Simulation summary

| crystal | symmetry | case | functional | remark | result | experiment |
|---|---|---|---|---|---|---|
| Ta2C | - | (11-20)-oriented slab, thickness ~8 Å, Hf replacing the outermost Ta atoms | DFT (PBEsol) | - | density of states within about 0.2 eV of the Fermi level 0.881 states/eV per atom | - |
| RhSi | P21/c | (010) surface, 9.2 Å film | LDA (VWN) | doubtful: it includes the strain energy of another functional's geometry | surface energy 2.2 J/m² | - |
| AlSb(110) surface | F-43m, No. 216 | 8.8 Å slab | HSE06@PBE | - | calculated smallest direct gap 1.897 eV | bulk AlSb (F-43m): smallest direct gap = 2.22 eV |
| MnZnSe2(10-10) surface | P-3m1, No. 164 | 13.0 Å slab | DFT (PBEsol) | - | density of states within about 0.2 eV of the Fermi level 0.317 states/eV per atom; spin polarisation near the Fermi level 1.27 %; largest spin moment on one atom 4.060 μB | - |
| PbSnS2(10-10) surface | R-3m, No. 166 | 4.8 Å slab | LAK | - | electron affinity 3.8 eV | - |
| AsSbSTe2 | R3m, No. 160 | nanosheet, 1L | PBE+D3(BJ) | - | cleavage energy 0.5 J/m² | - |
| ZrO2(100) surface | Pca2_1, No. 29 | 7.9 Å slab | DFT (PBEsol) | doubtful: the cells may differ in a second way, such as a distortion that only some of them made, so their differences needn't come from the stated change | mean distance to the nearest neighbour 2.021 Å; shortest distance between two atoms 2.015 Å | - |
| PdPtTe2(010) surface | P2_1/m, No. 11 | 8.0 Å slab | DFT (PBEsol) | - | density of states within about 0.2 eV of the Fermi level 0.415 states/eV per atom | - |